Compound & Symmetry & Case & Theory & Volume [Å³ per atom] & measured \\
\hline
EuNi2Ge2 (europium nickel germanide) & I4/mmm, tetragonal & - & r2SCAN & 17 & - \\
ThRhAs (thorium rhodium arsenide) & Pnma, orthorhombic & - & r2SCAN & 21 & - \\
Sc2CCl2 & R-3m & - & optB86b-vdW & 18 & - \\
LiZnAlF6 (lithium zinc aluminum fluoride) & Cmmm, orthorhombic & - & r2SCAN & 10 & - \\
FeSi-type ReSi & - & - & r2SCAN & 14 & volume = 13.61 Å³/atom (diffraction) \\
La2NH & R-3m, rhombohedral & - & r2SCAN & 18 & - \\
Y2O2BrCl & P4mm & - & r2SCAN & 20 & - \\
CsScMo2O8 (cesium scandium molybdenum oxide) & P-3m1, trigonal & - & r2SCAN & 20 & - \\
Na3ZnGaO4 (sodium zinc gallium oxide) & Pc, monoclinic & - & r2SCAN & 14 & - \\
CuTaRe2S4 & P-1 & - & r2SCAN & 17 & - \\
Mn5Fe13Ga7Ge3 (manganese iron gallium germanide) & Pmm2, orthorhombic & - & r2SCAN & 13 & - \\
NdRhGe3 (neodymium rhodium germanide) & I4mm, tetragonal & - & r2SCAN & 19 & - \\
B2 NiGa & Pm-3m, cubic & - & r2SCAN & 12 & volume = 12.02 Å³/atom (diffraction) \\
CrB-type YSi & Cmcm & - & PBE & 22 & - \\
NdCoSi3 (neodymium cobalt silicide) & I4mm, tetragonal & - & r2SCAN & 16 & - \\
RbSnTeCl & Pmn21, orthorhombic & - & r2SCAN & 35 & - \\
KNiGe (potassium nickel germanide) & P4/nmm, tetragonal & - & r2SCAN+rVV10 & 22 & - \\
diopside (CaMgSi2O6) & C2/c & - & r2SCAN & 11 & volume = 10.96 Å³/atom (297 K, diffraction) \\
B1 KF & - & - & r2SCAN+rVV10 & 18 & volume = 19.11 Å³/atom (diffraction) \\
Na2ZrF6 & P-1 & - & r2SCAN & 13 & Na2ZrF6 (P21/c): volume = 13.34 Å³/atom (diffraction) \\
Na2ZnSi2O6 & Fdd2, orthorhombic & - & r2SCAN & 13 & volume = 12.87 Å³/atom (diffraction) \\
NbSeS & R3m, rhombohedral & non-spin-polarized & PBE & 23 & - \\
cuprostibite (Cu2Sb) & - & - & LDA & 15 & volume = 16.28 Å³/atom (diffraction) \\
TiAsTe & Immm & - & r2SCAN+rVV10 & 20 & volume = 20.00 Å³/atom (153 K, diffraction) \\